Within DFT-PBEsol, chalcopyrite CuGaSe2 (space group I-42d) (+1.6% uniaxial strain along [100], other dimensions held) is found to have a min. optical phonon freq. at Γ (imag. as negative) of 64.37 cm⁻¹. Within CAM-B3LYP, Cu2CdGeS2Se2 (space group Fmm2, #42) (-3.6% biaxial strain in the (001) plane, other dimensions held) is found to have a min. optical phonon freq. at Γ (imag. as negative) of 56.10 cm⁻¹. Within DFT-r2SCAN, the W-Al compound WAl3 (space group Pm-3m, #221) (on the lattice of TiAl3) is found to have a min. optical phonon freq. at Γ (imag. as negative) of 183.5 cm⁻¹. Within PET-OMAD-S (machine-learned potential), W2Si3C5 (space group R3m, #160) is found to have a min. optical phonon freq. at Γ (imag. as negative) of 59.78 cm⁻¹. Ni5SiAs (space group P4/mmm, #123) (-1% uniaxial strain along [001]) was studied in PET-OMat-S (machine-learned potential), where its min. optical phonon freq. at Γ (imag. as negative) equals 138.8 cm⁻¹. Within DFT-r2SCAN, TaMo5 (space group Cmmm) (at 15 GPa) is found to have a min. optical phonon freq. at Γ (imag. as negative) of 174.5 cm⁻¹. Be2Al2Si2P5N (space group P1) (-1.2% uniaxial strain along [100]) was studied in DFT-r2SCAN, where its min. optical phonon freq. at Γ (imag. as negative) equals 131.1 cm⁻¹. Within DFT-r2SCAN, PbZn3Se3Te (space group P3m1) (on the lattice of CdZn3Se3Te) is found to have a min. optical phonon freq. at Γ (imag. as negative) of -26.27 cm⁻¹. Within DFT-r2SCAN, 9R-BaRuO3 (-0.8% uniaxial strain along [0001]) is found to have a min. optical phonon freq. at Γ (imag. as negative) of 72.29 cm⁻¹. Within DFT-HSE06, titanium silver hydride (Ti2AgH2) (space group I4/mmm, #139) (on the lattice of Ti2FeH2) is found to have a min. optical phonon freq. at Γ (imag. as negative) of 123.7 cm⁻¹. Measurements on unstrained KH (Fm-3m) find a refractive index of 1.453 (at 589 nm, 298 K). Within r2SCAN+D4, B2 KH (-2.4% biaxial strain in the (001) plane) is found to have a min. optical phonon freq. at Γ (imag. as negative) of 490.6 cm⁻¹, an average ε∞ of 2.953, a static refractive index n(0) averaged over directions of 1.718 and a birefringence Δn (ne − no) of 0.007. Within DFT (LDA), the Ti-Au compound Ti2Au (space group I4/mmm, #139) is found to have a min. optical phonon freq. at Γ (imag. as negative) of 129.6 cm⁻¹. Within rev-vdW-DF2, strontium gold telluride (SrAu2Te2) (space group P-3m1, #164) is found to have a min. optical phonon freq. at Γ (imag. as negative) of 32.33 cm⁻¹. Within DFT-r2SCAN, magnesium zinc sulfide (MgZn3S4) (space group R3m, #160) is found to have a min. optical phonon freq. at Γ (imag. as negative) of 52.81 cm⁻¹. Sn3Ge2Si3 (space group P3m1) (at 1 GPa) was studied in DFT-r2SCAN, where its min. optical phonon freq. at Γ (imag. as negative) equals 35.45 cm⁻¹. Within DFT-r2SCAN, In2Al5P3Sb4 (space group R3m) is found to have a min. optical phonon freq. at Γ (imag. as negative) of 26.83 cm⁻¹. the Sc-Co-Ni-Zn compound Sc6CoNi3Zn2 (space group I4mm, #107) (+1.6% biaxial strain in the (001) plane) was studied in DFT-PBEsol, where its min. optical phonon freq. at Γ (imag. as negative) equals 71.60 cm⁻¹. Within DFT-HSE06, W2SO5 (space group P4mm, #99) is found to have a min. optical phonon freq. at Γ (imag. as negative) of -50.75 cm⁻¹. Within DFT-r2SCAN, the Ta-Fe compound Ta5Fe (space group P4/mmm, #123) (+2.4% biaxial strain in the (100) plane, other dimensions held) is found to have a min. optical phonon freq. at Γ (imag. as negative) of 61.18 cm⁻¹. Measurements on Ga2O3 (β, C2/m) at ambient pressure find an electronic permittivity of 3.57 and a refractive index of 1.95 (at 800 nm, approximate, anisotropy very small). gallium oxide (Ga2O3) (space group Ia-3, #206) (at 6 GPa) was studied in DFT-PBEsol, where its min. optical phonon freq. at Γ (imag. as negative) equals 143.1 cm⁻¹, its average ε∞ equals 4.239, its static refractive index n(0) averaged over directions equals 2.059 and its birefringence Δn (ne − no) equals 0.000. the Ba-Ca-Mg compound BaCaMg (space group I4mm, #107) (+2% biaxial strain in the (110) plane, other dimensions held) was studied in DFT-r2SCAN, where its min. optical phonon freq. at Γ (imag. as negative) equals 81.36 cm⁻¹. the Sc-Zr-Ir compound ScZrIr2 (space group Fm-3m, #225) was studied in DFT-PBEsol, where its min. optical phonon freq. at Γ (imag. as negative) equals 92.71 cm⁻¹. Co2SbAsS2 (space group P21, #4) was studied in PET-OMat-S+D3(BJ) (machine-learned potential), where its min. optical phonon freq. at Γ (imag. as negative) equals 119.9 cm⁻¹. Within rVV10, MoSn2S6 (space group R-3) is found to have a min. optical phonon freq. at Γ (imag. as negative) of -113.4 cm⁻¹. chalcopyrite CdSiAs2 (space group I-42d, #122) (-1% biaxial strain in the (100) plane) was studied in DFT-PBEsol, where its min. optical phonon freq. at Γ (imag. as negative) equals 43.04 cm⁻¹. Within MACE-MPA-0 (machine-learned potential), yttrium scandium aluminum nitride (YSc5AlN7) (space group R3m, #160) is found to have a min. optical phonon freq. at Γ (imag. as negative) of 85.18 cm⁻¹. Within DFT (LDA), YSAt (space group P21/m, #11) is found to have a min. optical phonon freq. at Γ (imag. as negative) of 41.73 cm⁻¹. barium magnesium lead silicide (BaMg4Pb2Si) (space group P4/mmm, #123) was studied in HSE12, where its min. optical phonon freq. at Γ (imag. as negative) equals 35.70 cm⁻¹. Within PET-OMat-S (machine-learned potential), CaCu2GeS4 (space group I222, #23) is found to have a min. optical phonon freq. at Γ (imag. as negative) of 59.08 cm⁻¹. the Cu-Sn compound CuSn (space group P6/mmm, #191) was studied in MACE-MPA-0 (machine-learned potential), where its min. optical phonon freq. at Γ (imag. as negative) equals 32.27 cm⁻¹. When unstrained AlP (F-43m) is measured, the electronic permittivity is 7.54 and the thermal conductivity is 0.9 W/(cm K) (300 K). When unstrained AlP (zincblende, F-43m) is measured, the thermal conductivity is 0.9 W/(cm K), or 90 W/(m K). Within DFT-r2SCAN, B3 AlP (+3% biaxial strain in the (111) plane) is found to have a min. optical phonon freq. at Γ (imag. as negative) of 408.8 cm⁻¹, an average ε∞ of 7.424, a direction-averaged lattice contribution to the thermal conductivity at 300 K of 89.36 W/m·K, a κL perpendicular to c at 300 K of 86.76 W/m·K, a c-axis lattice thermal conductivity at 300 K of 94.56 W/m·K and an isotropic average of the lattice thermal conductivity tensor at 300 K in the absence of isotopic disorder of 89.36 W/m·K. cesium silver bromide (Cs5AgBr4) (space group I4/mmm, #139) was studied in r2SCAN+D4, where its min. optical phonon freq. at Γ (imag. as negative) equals 13.14 cm⁻¹, its average ε∞ equals 2.921 and its static refractive index n(0) averaged over directions equals 1.709.